* chalcopyrite CuGaSe2 (I-42d), +1.5% biaxial strain in the (110) plane: HSEsol volume 22 Å³ per atom [expt.: unstrained CuGaSe2 (I-42d): volume = 21.76 Å³/atom (293 K, diffraction)]
* Ga2Al2PSb3 (Amm2): PBEsol formation energy -0.2 eV per atom
* LuInV₂O₈ (I4̄): PBEsol transverse speed of sound in a polycrystal 2.771 km/s, elastic Debye temperature 417.0 K
* Cs₂NaAt₃ (P3̄m1): PET-MAD-S 1.6 (machine-learned potential) (remark: doubtful: it relaxed to a cell whose proportions differ from the given one's by over 8%) volume 54 Å³ per atom
* PtNi₂Al (I4̄m2): PBEsol (remark: without LO-TO splitting) highest zone-center phonon frequency 322 cm⁻¹
* SnSiC (P3̄m1): HSE06 (remark: doubtful) calculated band gap 0.3 eV
* NaGaSTe (Cc): PBEsol formation energy -0.8 eV per atom
* PtAlSi (F4̄3m): PET-MAD-S 1.6 (machine-learned potential) volume 16 Å³ per atom
* WTi (P4₂/mmc): PBEsol volume 16 Å³ per atom
* SrCa₃Te₃S (Amm2): r2SCAN+D3(BJ)-ATM (remark: doubtful) mean electron effective mass 0.36 electron masses
* ZrO2 (P42/nmc), +3% shear strain between [100] and [001]: r2SCAN+D3(BJ) (remark: without LO-TO splitting) highest zone-center phonon frequency 657 cm⁻¹ [expt.: unstrained ZrO2 (tetragonal, P42/nmc): highest zone-centre phonon = 648 cm⁻¹ (powder, Raman spectroscopy)]
* ZrTiPd (P4/mmm): SevenNet-l3i5 (machine-learned potential) (remark: without LO-TO splitting) highest zone-center phonon frequency 234 cm⁻¹
* Ba2MgSeO6 (Fm-3m): HSE06 volume 13 Å³ per atom
* ordered NaBr₀.₂I₀.₈ (I4/mmm): rSCAN (remark: doubtful: it includes the strain energy of another functional's geometry) formation energy -1.6 eV per atom
* Y₃C (Immm): HSE06 volume 26 Å³ per atom
* Be2PN3 (Cmc21): r²SCAN lattice constant a 8.428 Å, lattice constant b 4.873 Å, lattice constant c 4.564 Å, density 3.225 g/cm³, mean distance to the nearest neighbour 1.660 Å, shortest distance from P to its first shell of neighbours 1.607 Å [expt.: a = 8.461, b = 4.878, c = 4.569 Å (powder X-ray diffraction, on the paper's own axes)]
* Ti2AlN (P63/mmc): optB88-vdW density of states within about 0.2 eV of the Fermi level 0.477 states/eV per atom
* Mo₂WRh₅ (Amm2): HISS+SOC volume 14 Å³ per atom
* TeOF₂ (P1): optPBE-vdW (remark: without LO-TO splitting) highest zone-center phonon frequency 721 cm⁻¹
* AuPdSn (P4/nmm): r²SCAN resistivity times mean free path, ρλ (along c) 9.623 10⁻¹⁶ Ω m²
* Sr3ZnO (Pm-3m): HSE06 volume 28 Å³ per atom
* Al₄NP₃ (R3m): r2SCAN+D3(BJ)-ATM mean electron effective mass 0.23 electron masses
* MnOsAl (P4/nmm), uniaxial strain ε = -2% along [100]: PBEsol+SOC density of states within about 0.2 eV of the Fermi level 0.858 states/eV per atom
* Ag₂ZnSiS₂Se₂ (Fmm2): PET-OMAD-S (machine-learned potential) shear modulus (Hill average) 20.83 GPa, Young's modulus (Hill average) 56.46 GPa, Poisson's ratio (Hill average) 0.355, longitudinal speed of sound in a polycrystal 4.285 km/s, transverse speed of sound in a polycrystal 2.029 km/s, elastic Debye temperature 243.3 K